DFT results

With r2SCAN, we obtain for SrRhGe3 in I4mm a calculated energy band gap of 0.00 eV.
Calculations on a substitutional thallium impurity at the lead site in lanarkite-type Pb2MoO5 with the study of a defect (r2SCAN, against HSE06's band edges) yield an E_form (mid-gap Fermi level, growth conditions favoring the defect) of 0.29 eV.
With r2SCAN, we obtain for the (1 0 0) AgSe surface in Fm-3m a surface energy per unit area of 0.34 J m-2.
With our DFT code (PBEsol), we obtain for Ru: the Ru(0001) surface with 1 N, 1 O, 1 Ru and 1 H added, structure a033c6 an energy relative to the starting structure of -1.38 eV.
Calculations on Bi3ReO8 in I213 with r2SCAN yield a ΔH_f of -1.53 eV per atom.
With PBE, we obtain for the (1 1 0) Nb surface a surface energy per unit area of 2.07 J m-2. Experiment gives Nb (Im-3m) a mean surface energy of 2.1 J/m² (high temperature, near melting point).
With PBEsol, we obtain for the −1.5%-strained stack of SrIrO3 on BaZrO3 with the BaZrO3 terminated by an AO plane an interfacial work of separation of 3.40 J m-2.
With r2SCAN, we obtain for ZnBe2O3 in Cmc21 a shear modulus μ of 110 GPa and a Young's modulus of 279 GPa.
With PBE, we obtain for CsNi2S2 in I4/mmm a net magnetic moment μ of 0.00 μB per atom.
Calculations on LiZr2Os3Si3 in Amm2 with r2SCAN yield a ΔH_f of -0.66 eV per atom.
With HSE06, we obtain for Cd2BeTe3 in Imm2 a calculated smallest direct gap of 2.06 eV.
Calculations on AcPdCu4 in Cmmm with r2SCAN yield a density of 9.80 g/cm^3, a signed distance to the hull of all other phases (positive above) of 1 meV/atom, a cohesion energy of 4.16 eV per atom and a density of states at the Fermi energy of 0.41 per eV per atom.
With r2SCAN+rVV10, we obtain for the (001) surface of BaNiPb3 in I4mm (no spin) a surface energy per unit area of 0.78 J m-2.
Calculations on the 4H polytype of SiC containing 10^18.4 Al atoms/cm³ and 10^17.2 Sn atoms/cm³ as dopants after growth at 2200 °C in a 10^−1 bar hydrogen ambient with anion share 1 with our DFT code (r2SCAN) (remark: hydrogen from H2 or its compound with the anion, whichever gives it the lower chemical potential) yield a log₁₀ of the hole density in cm⁻³ of 17.75, a log₁₀(compensating charge density/cm⁻³) of 13.88 and a dopant supersaturation of -0.226 eV.
With PBE, we obtain for ThSi in Cmcm an average volume per atom of 24.3 A^3/atom. When ThSi (Pnma) is measured, the volume is 24.08 Å³/atom (diffraction).
Calculations on Th2As2N in Cmcm with r2SCAN yield a density of 9.05 g/cm^3, a signed distance to the hull of all other phases (positive above) of 210 meV/atom, a cohesion energy of 5.91 eV per atom and a density of states at the Fermi energy of 0.35 per eV per atom.
Calculations on NbN on nitride planes Al·Al·Al·Al·Al·Al·Al·Al·Al·In on GaN at −0.4% strain, In in channel plane 5 with PBEsol (remark: planes in order from the GaN) yield a sheet carrier density of 16.9 10¹²/cm², a mean barrier height ⟨Φ_B⟩ of 1.95 eV, a smallest buckling amplitude among the nitride planes of 0.57 angstrom, a depth of the 2DEG in the channel of 9.77 angstrom and a subband spacing of 0.889 eV.
Calculations on Nd4Ni2PbSb3 in Amm2 with r2SCAN yield a density of 7.77 g/cm^3, a signed distance to the hull of all other phases (positive above) of 38 meV/atom and a density of states at the Fermi energy of 0.31 per eV per atom.
Calculations on Sr2ScAlO5 in Ima2 with r2SCAN+rVV10 yield a density of 4.44 g/cm^3 and a cohesion energy of 6.36 eV per atom.
With RPBE, we obtain for the (01-11) ScCu2P2 surface in P-3m1 an E_ads(H) from RPBE of 0.00 eV, an E_ads of CH3 (RPBE) of 0.79 eV and a relative adsorption energy E_ad(H) − E_ad(CH3) at the RPBE level of -0.79 eV.
With r2SCAN+rVV10, we obtain for Ra2Ca2Bi2O in I4/mmm a net magnetic moment μ of 0.00 μB per atom.
With r2SCAN, we obtain for LiInO2 in R-3m a density of 5.86 g/cm^3, a signed distance to the hull of all other phases (positive above) of 19 meV/atom and a cohesion energy of 4.35 eV per atom.
Calculations on Pt/Rh(111) (ε = +1%, T = 150 °C, p = 100 Pa) with our DFT code (PBE) yield a lowest ΔE for place exchange with the second layer of 0.29 eV, an O + H activation energy E_a of 0.80 eV, a barrier to reaction between OH and H of 0.21 eV and a decimal logarithm of the time required for cleaning, in s of -2.75.
Calculations on the (1 1 0) Pt3O4 surface in Pm-3n with r2SCAN+rVV10 yield a surface energy per unit area of 1.83 J m-2.
Calculations on the (1 1 0) C16 Zr2Fe surface (different surface termination, without spin polarization) with PBE yield a surface energy per unit area of 1.77 J m-2.
Calculations on the hydrogen interstitial in Gd3Sc3Pd2Pt in P-62m with r2SCAN yield a binding energy E_b of one inserted H atom of 0.69 eV, a volume occupied by a single inserted H atom of 1.2 Å³ and a net cell magnetic moment change ΔM for one added H atom of -0.45 μ_B.
With r2SCAN, we obtain for BaLu2O4 in Pnma a net magnetic moment μ of 0.00 μB per atom.
Calculations on EuAl2Ge2 in P-3m1 with r2SCAN+rVV10, with faces that a learned potential relaxed and DFT didn't yield an E_f (5 nm NP, from slabs relaxed by MLIP, not DFT) of -0.376 eV per atom.
With VASP (PBE), we obtain for SV⁰ in 3C-SiC with cap C and side Ge and back Sn at (−0.5, −1, +2)% strain a longitudinal zero-field splitting of 1773 MHz, a ZFS parameter E of 299 MHz, an isotropic part of the ¹³C hyperfine tensor at C1 of 64.6 MHz and a b(¹³C) at C1 of 14.0 MHz.
Calculations on ZnSnS3 in Cmc21 with r2SCAN+rVV10 yield a net magnetic moment μ of 0.00 μB per atom.
Calculations on fourfold-coordinated vacancy adjacent to Sn in HfO2 at Δμ(O) = −2 eV with VASP (HSE06 single points, Freysoldt) yield a trap depth of the first electron of 2.55 eV and an optical trap depth of the first electron of 4.35 eV.
With RPBE, we obtain for the (0001) ScIr4In4 surface in R-3m (remark: on the second side of (0001), nearest to Ir) a dissociative adsorption barrier of gas-phase H2 (RPBE) of 0.45 eV, an E_TS for H2 dissociation in RPBE of 0.45 eV and a RPBE dissociative adsorption energy of H2 (adjacent fragments) of -0.81 eV.